DFT results

C20H28Na2O26Zn (#12)
functional: r²SCAN+rVV10
mean atomic volume: 9.2 Å^3/atom

intermetallic Hf2RhCu (#123)
functional: r2SCAN
mean atomic volume: 17.0 Å^3/atom

platinum indium silicide (Pt5InSi) (#123)
functional: r2SCAN
mean atomic volume: 15.9 Å^3/atom

PdCm2O4 (#64)
functional: r2SCAN
mean atomic volume: 14.2 Å^3/atom

intermetallic ZrInBi2 (#123)
functional: r²SCAN+rVV10
mean atomic volume: 26.1 Å^3/atom

C15H10ClFO2S (#2)
functional: r²SCAN+rVV10
mean atomic volume: 10.4 Å^3/atom

C5H12ClNO (#14)
functional: r²SCAN+rVV10
mean atomic volume: 8.2 Å^3/atom
experimental value: volume 8.83 Å³/atom (190 K, diffraction)

intermetallic Y3Ru2Zn3 (#63)
functional: r2SCAN
mean atomic volume: 20.0 Å^3/atom

lanthanum scandium germanide (LaScGe) (#129)
functional: r2SCAN
mean atomic volume: 26.0 Å^3/atom

potassium lithium protactinium telluride (K2LiPaTe4) (#10)
functional: r²SCAN+rVV10
mean atomic volume: 34.2 Å^3/atom

intermetallic Y2Pd3Ag2 (#12)
functional: r2SCAN
mean atomic volume: 18.9 Å^3/atom

cesium rubidium manganese bromide (Cs3RbMn2Br8) (#164)
functional: r²SCAN+U+rVV10
mean atomic volume: 40.3 Å^3/atom

C12H10Cl2N2S2 (P21/c)
functional: r²SCAN+rVV10
mean atomic volume: 12.1 Å^3/atom

ZnMn2GaO6 (P1)
functional: r²SCAN+U
mean atomic volume: 9.8 Å^3/atom

sodium terbium erbium oxide (Na3TbEr2O6) (#12)
functional: r2SCAN
mean atomic volume: 13.6 Å^3/atom

C15H10BBrF2N2 (#2)
functional: r²SCAN+rVV10
mean atomic volume: 10.3 Å^3/atom

PbSeBr6 (#148)
functional: r²SCAN+rVV10
mean atomic volume: 31.1 Å^3/atom

intermetallic HfMoNi6 (#187)
functional: r2SCAN
mean atomic volume: 12.1 Å^3/atom

C16H12N4O2S (#2)
functional: r²SCAN+rVV10
mean atomic volume: 10.0 Å^3/atom

thallium vanadium fluoride (Tl2VF6) (#71)
functional: r²SCAN+U
mean atomic volume: 17.2 Å^3/atom

YSc2Pd4Al (R-3m)
functional: r2SCAN
mean atomic volume: 18.1 Å^3/atom

dichromium carbide (#162)
functional: r2SCAN
mean atomic volume: 10.4 Å^3/atom

K2PbHgO4 (P2/m)
functional: r2SCAN
mean atomic volume: 15.9 Å^3/atom

HfPtCuZn (F-43m)
functional: r2SCAN
mean atomic volume: 15.5 Å^3/atom

Sr2Ni2As2N (#12)
functional: r2SCAN
mean atomic volume: 18.9 Å^3/atom

Tl2HI2 (C2/m)
functional: r²SCAN+rVV10
mean atomic volume: 33.8 Å^3/atom

intermetallic Sc3AgIn2 (#123)
functional: r2SCAN
mean atomic volume: 21.6 Å^3/atom

intermetallic Ag5Al6 (#12)
functional: r2SCAN
mean atomic volume: 16.4 Å^3/atom

PdAg6Au5 (C2/m)
functional: r2SCAN
mean atomic volume: 17.1 Å^3/atom

yttrium platinum telluride (Y3PtTe) (#11)
functional: r²SCAN+rVV10
mean atomic volume: 27.4 Å^3/atom

indium chromium tin fluoride (InCrSnF6) (#156)
functional: r²SCAN+U+rVV10
mean atomic volume: 15.5 Å^3/atom

Y5SbTe4 (#139)
functional: r²SCAN+rVV10
mean atomic volume: 29.2 Å^3/atom